Computed values

Within r2SCAN, chalcopyrite CuInSe2 [I-42d] is found to have a C44 of 33.08 GPa, a maximum phonon frequency at Γ (simulation cell) of 210.4 cm⁻¹, an isotropic Poisson ratio (VRH) of 0.333, a longitudinal acoustic velocity (polycrystalline average) of 4.037 km/s, a S-wave velocity of the polycrystalline material of 2.018 km/s and a Debye temperature from elastic wave velocities of 231.9 K. Measurements on it find a Poisson's ratio of 0.35 (polycrystal, 295 K, from pulse-echo speeds of sound), a longitudinal speed of sound of 4.143 km/s (polycrystal, 295 K, ultrasonic pulse-echo), a transverse speed of sound of 2.1 km/s (diamond-like, literature experiment) and a Debye temperature of 243.7 K (polycrystal, from elastic constants, pulse-echo overlap sound velocities).
Zn2OS [I-42d] was studied in MACE-MPA-0 (machine-learned potential), where its C44 equals 51.62 GPa, its isotropic Poisson ratio (VRH) equals 0.329, its longitudinal acoustic velocity (polycrystalline average) equals 5.260 km/s, its S-wave velocity of the polycrystalline material equals 2.657 km/s and its Debye temperature from elastic wave velocities equals 353.6 K.